Simulation summary

At the hybrid DFT (HSE06) level, a Ge dopant on a Sb site (5-fold site) in CuTi2Sb3 in P-4m2, No. 115 (1 out of 12) shows a ΔE_sub of 0.62 eV.
At the hybrid DFT (HSE06) level, the (100) surface of Ra2MgF6 in I4/mmm (6.1 Å film) shows a calculated smallest valence-to-conduction band gap at the same k-point of 7.452 eV.
According to hybrid DFT (HSE06), the (010) facet of V2Ti2O7 in C2/m, No. 12 (slab thickness = 12.8 Å) (remark: doubtful) has an electron affinity (EA) of 5.15 eV.
At the optB88-vdW level, Ta2WGe3Si3 in C2, No. 5 (remark: doubtful: it includes the strain energy of another functional's geometry) shows an E_f of -0.04 eV per atom.
According to DFT (r2SCAN), a Sn dopant on an As site (next to 4 Ga) in In2Ga3As2Sb3 in Cm, No. 8 (1 out of 6) has a lattice parameter a of 14.43 angstrom, a b of 4.324 angstrom, a unit-cell parameter c of 10.64 angstrom, a mean dopant–neighbour distance over the 4 closest atoms of 2.624 angstrom and a volume change per atom of 1.495 %.
According to PET-MAD-S 1.6 (machine-learned potential), neutral H in an interstitial position in Pb5ZnS5Te in P1, No. 1 (supercell size: 24 atoms, reference: pure elements) has an E_f of 0.82 eV.
At the r²SCAN+SOC level, Ba2CaBiO6 in R-3, No. 148 shows a near-Fermi-level density of states (DOS, window half-width ≈ 0.4 eV) of 0.846 states/eV per atom.
According to PET-MAD-S 1.6 (machine-learned potential), Ta2Ir2AlSb in I-42d, No. 122 has a bulk modulus K of 173 GPa.
According to hybrid DFT (HSE06), a neutral vacancy on the Pd sublattice (8-fold site) in Ca3HfPd4 in P4/mmm, No. 123 (supercell size: 32 atoms, reference: pure elements) (remark: doubtful: it includes the strain energy of another functional's geometry) has an E_f of 1.36 eV.
In experiments on bulk Gd2O2S (P-3m1), the optical gap is 4.6 eV (roughly, at an unstated temperature). At the hybrid DFT (HSE06) level, the (10-11) facet of hexagonal Gd2O2S (slab thickness = 11.8 Å) shows a calculated band gap of 0.98 eV.
At the SevenNet-0 (machine-learned potential) level, AcCN2F in P21/m, No. 11 shows an E_f of -1.76 eV per atom.
At the DFT (PBEsol) level, a neutral Y vacancy in Mg3Y3Au2Ga in P-62m (27-atom cell) shows a near-Fermi-level density of states (DOS, window half-width ≈ 0.4 eV) of 0.676 states/eV per atom.
At the hybrid DFT (HSE06) level, MoGe11N16 in P2/m, No. 10 shows a maximum local spin moment of 1.268 μB.
According to r²SCAN+rVV10, Mg4NiAu2 in R-3m, No. 166 has an average volume per atom of 17.8 Å^3/atom.
At the BLYP level, the (010) facet of SrLaO4 in Cm, No. 8 (slab thickness = 6.1 Å) shows a near-Fermi-level density of states (DOS, window half-width ≈ 0.2 eV) of 1.273 states/eV per atom.
According to PBEsol+D3(BJ), a Cu dopant on a Mg site in SrMg2N2 in P4mm, No. 99 (8.33% Cu doping) has a total magnetic moment per cell of 1 μB and a maximum local spin moment of 0.217 μB.